DFT results

In experiments on unstrained Ag2O (Pn-3m), the band gap is 1.2 eV. Within HSE03, cubic Ag₂O (uniaxial strain ε = -0.8% along [110]) is found to have a calculated VBM–CBM gap of 0.86 eV. Experiment gives unstrained Ga2ZnSe4 (I-4) a band gap of 2.47 eV (powder, 295 K, diffuse reflectance). Within HSE06@PBE, defect chalcopyrite Ga₂ZnSe₄ (+2% (001) biaxial strain, out-of-plane dimension fixed) is found to have a calculated VBM–CBM gap of 2.33 eV. As measured, ZrS2 (P-3m1) has a band gap of 1.68 eV (1T). Within GW (G0W0@LDA), the zirconium sulfide ZrS₂ in P3̄m1, #164 is found to have a calculated VBM–CBM gap of 1.52 eV. Within PBE, the hafnium zirconium titanium silicide HfZr₄Ti₃Si₈ in Pm, #6 (biaxially strained by +1.5% in the (001) plane) is found to have a calculated VBM–CBM gap of 0.00 eV. Within HSE06@PBE, ZrGe₂SiO₈ in Cmmm, #65 (biaxially strained by -1.6% in the (001) plane) is found to have a calculated VBM–CBM gap of 4.13 eV. GeSi7 in R3m (+1% biaxial strain in the (0001) plane) was studied in GFN1-xTB (tight binding), where its calculated VBM–CBM gap equals 0.45 eV. Ge₇Si in P3m1, #156 was studied in HSE03, where its calculated VBM–CBM gap equals 0.39 eV. When AlP (F-43m) is measured, the band gap is 2.41 eV (zincblende, 298 K, indirect). Within HSE06, cubic AlP is found to have a calculated VBM–CBM gap of 2.36 eV. TiPTe₃ in R3̄, #148 was studied in HSE06, where its calculated VBM–CBM gap equals 0.00 eV. Experiment gives YScO3 (phase not stated) a band gap of 5.8 eV (film, co-sputtered on Ge). YScO3 in P63/mmc (+2.4% biaxial strain in the (10-10) plane) was studied in SCAN, where its calculated VBM–CBM gap equals 3.60 eV. Within PBE, a sheet of rhenium molybdenum telluride ReMoTe₄ is found to have a calculated VBM–CBM gap of 0.00 eV. Within PBE+D3(BJ), BiSb₃Se₂Te₄ in R3m, #160 (+3% (0001) biaxial strain, out-of-plane dimension fixed) (remark: doubtful: the gap is so narrow that the bands may be crossed or inverted) is found to have a calculated VBM–CBM gap of 0.09 eV.